## La₂CdSiO₆ (space group P4/mmm, no. 123), lattice parameters set to La₂CoSiO₆ values
GGA-PBEsol results
remark: doubtful
electronic density of states near the Fermi level (within about 0.2 eV): 0.105 states/eV per atom

## SrCaF₄ (space group Fd-3m, no. 227)
LDA results
V/N: 14.0 Å3/atom

## Ta₃BiN₄O₄ (space group Cm, no. 8)
rSCAN results
V/N: 14.2 Å3/atom

## GaAl₅Sb₆ (space group Pm, no. 6), shear strain of +1.12% between the [010] and [100] directions
PET-OMAD-S (machine-learned potential) results
energy relative to the unstrained structure: 0.340 meV/atom
shearing stress: 0.342 GPa

## rock-salt CaS (space group Fm-3m), +6.75% shear strain between [110] and [001]
GGA-PBE results
energy relative to the unstrained structure: 11.10 meV/atom
shearing stress: 2.255 GPa

## AlBNP (space group P3m1)
HSE06@PBE results
theoretical band-gap energy: 2.13 eV

## Au₂In₃Sb (space group R3m, no. 160)
PET-OMat-S (machine-learned potential) results
single-crystal elastic constant C44: 8.18 GPa

## Nb₅N₆ (space group P6₃/mcm, no. 193), +1.5% (11-20) biaxial strain
PET-OMat-S (machine-learned potential) results
energy relative to the unstrained structure: 7.888 meV/atom
mean in-plane stress σ∥ (positive = tensile): 7.272 GPa

## fluorite-type NiSi₂, (001)-plane biaxial strain: +2.4%, cell clamped out of plane
MACE-MPA-0 (machine-learned potential) results
lowest Γ-point phonon frequency excluding acoustic modes (imaginary reported as negative): 235.0 cm-1

## AlPO4 (space group I-4)
GGA-PBEsol results
formation energy from the elements: -2.73 eV per atom
measured: AlPO4 (phase not stated): formation enthalpy -1733.8 kJ/mol (single crystal, 298 K)

## MnTe (space group Cmc2₁, no. 36)
r²SCAN results
net magnetic moment μ: 0.00 μ_B/atom

## ScSi₂TaO₈ (space group I-4m2, no. 119), uniaxial strain ∥ [001]: -2%
MACE-MPA-0+D3(BJ) (machine-learned potential) results
V/N: 10.5 Å3/atom

## Ag₅PS₄Cl₂ (space group Amm2, no. 38), -1.6% (010) biaxial strain
LDA results
CBM effective mass: 0.22 m₀

## ZrSiC2 (space group P63mc)
LDA results
direction-averaged hole mass mh (harmonic mean): 0.182 m₀

## Zr₃CN₂ (space group P-3m1, no. 164), +2% (0001) biaxial strain
GGA-PBE results
electronic density of states near the Fermi level (within about 0.2 eV): 0.304 states/eV per atom

## HfSi₃O₈ (space group C2, no. 5), lattice parameters set to GeSi₃O₈ values
GGA-PBE results
theoretical minimum direct energy gap: 5.404 eV

## Mg3Al2S6 (space group R3)
GGA-PBEsol results
CBM effective mass: 0.30 m₀

## Pd3Sn (space group Pm-3m), on the lattice of Ti3Sn
GGA-PBE results
remark: doubtful: differences from other cells or methods may come from unequal k-meshes, smearings or other settings
bulk elastic modulus: 85 GPa

## cinnabar-type HgSe
r2SCAN+D3(BJ) results
V/N: 26.4 Å3/atom
measured: HgSe (F-43m): volume 28.15 Å³/atom (diffraction)

## In₂PAs (space group P-4m2, no. 115), -0.8% (110) biaxial strain
PBE0 results
theoretical minimum direct energy gap: 1.444 eV

## InAlO3 (space group R3c), -0.5% biaxial strain in the (11-20) plane
MACE-MPA-0+D3(BJ) (machine-learned potential) results
V/N: 10.3 Å3/atom

## Ta₂O₅ (space group Pmmn, no. 59), (001)-plane biaxial strain: +2.25%, cell clamped out of plane
HSE results
theoretical band-gap energy: 3.57 eV
measured: unstrained Ta2O5 (Amm2): band gap 4.0 eV (powder, diffuse reflectance)

## Ti₅RuAl₁₀ (space group P4mm, no. 99)
GGA-PBEsol results
electronic density of states near the Fermi level (within about 0.4 eV): 0.534 states/eV per atom

## Ce₂SnPbO₆ (space group R3, no. 146), +1% (0001) biaxial strain
GGA-PBEsol results
lattice parameter a: 6.235 Å
c lattice constant: 14.60 Å
mass per unit volume: 7.116 g/cm3
mean nearest-neighbor separation: 2.241 Å
shortest O nearest-neighbour distance: 2.199 Å
distance from oxygen to the furthest atom in its first coordination sphere: 2.421 Å

## GaS, sheet
r²SCAN results
remark: doubtful
direction-averaged hole mass mh (harmonic mean): 2.638 m₀

## Ti₂ZrMoSi₄ (space group Pm, no. 6), +3.6% strain along [100], no Poisson relaxation
GGA-PBE results
electronic density of states near the Fermi level (within about 0.2 eV): 0.570 states/eV per atom
energy relative to the unstrained structure: 17.03 meV/atom
uniaxial stress (tension positive): 9.543 GPa

## ZnSe (space group I-4m2, no. 119), lattice parameters set to MnSe values
GGA-PBE results
Voigt–Reuss–Hill shear modulus: 26.78 GPa
E_VRH: 67.71 GPa
single-crystal elastic constant C11: 88.56 GPa
single-crystal elastic constant C12: 18.92 GPa
single-crystal elastic constant C13: 36.80 GPa
single-crystal elastic constant C33: 68.04 GPa
measured: unstrained ZnSe (F-43m): shear modulus 28.9 GPa (polycrystal, ultrasonic pulse-echo overlap); unstrained ZnSe (zincblende, F-43m): Young's modulus 67 GPa

## BaPtGe (space group P2₁3, no. 198)
GGA-PBE results
electronic density of states near the Fermi level (within about 0.4 eV): 0.289 states/eV per atom

## MnP-type PtSi
r²SCAN results
distance from platinum to the furthest atom in its first coordination sphere: 2.927 Å

## BaCa₂Sb₂ (space group Cmc2₁, no. 36)
MACE-MPA-0 (machine-learned potential) results
Voigt–Reuss–Hill shear modulus: 17.87 GPa
E_VRH: 45.04 GPa

## Pb₂OF₅ (space group C2/m, no. 12)
GGA-PBE results
remark: doubtful: it includes the strain energy of another functional's geometry
formation energy from the elements: -1.81 eV per atom

## Ge₂N₂O (space group Cmc2₁, no. 36), (010)-plane biaxial strain: -3%, cell clamped out of plane
GGA-PBE results
mean nearest-neighbor separation: 1.804 Å
shortest O nearest-neighbour distance: 1.785 Å
distance from oxygen to the furthest atom in its first coordination sphere: 1.785 Å